As measured, ZnSe (F-43m) has a volume of 22.76 Å³/atom (diffraction). cubic zinc(II) selenide was studied in LDA, where its volume per atom equals 21.7 Å3/atom.

intermetallic WRh2 (space group Cmcm) was studied in PBEsol, where its electrical resistivity at 300 K equals 22.1 μΩ·cm.